First-principles data

The (11-21) surface of Pt3B [P6322] was studied in RPBE, where its surface energy γ equals 1.19 J/m^2. Within the study of a defect in HSE06 (with r²SCAN's lattice and size correction), H at an interstitial site in AgCu3I4 [I-42m] is found to have a donor ionisation energy E_C − E_D calculated with HSE06 of 2.07 eV, an E_A − E_VBM of the defect (HSE06) of 0.79 eV, a depth of the deepest CTL from the closest band edge (HSE06 hybrid functional) of 0.79 eV and a HSE06 ΔE_form(H_i, q = +1) at the top of the valence band with the chemical potential taken from H2 gas of 1.74 eV. The (10-11) surface of TiW3C4 [R-3m] was studied in r²SCAN, where its surface energy γ equals 3.21 J/m^2. a Cs2Nb3Se6(0001) slab [P63/mcm] was studied in r²SCAN, where its workfunction equals 1.26 eV. Within HSE, Mn12Ge11O32(CO4) [P1] (remark: the magnetic order is undecided) is found to have a maximum local magnetic moment of 4.23 μB, a magnetization of 0.00 T and a ferromagnetic stabilization energy relative to the lowest competing magnetic order of -25 meV per magnetic atom. Within r²SCAN, RuSO4 [Cmcm] is found to have a shear modulus of 59 GPa and a Young's modulus E of 149 GPa. Ba2N (dibarium nitride) [P-3m1] was studied in r²SCAN+rVV10, where its volume per atom equals 33.8 Å3/atom. In experiments on Ba2N (R-3m), the volume is 35.03 Å³/atom (293 K, diffraction). a MgZn2Se3(100) slab [Cmc21] was studied in r²SCAN, where its surface energy γ equals 0.37 J/m^2.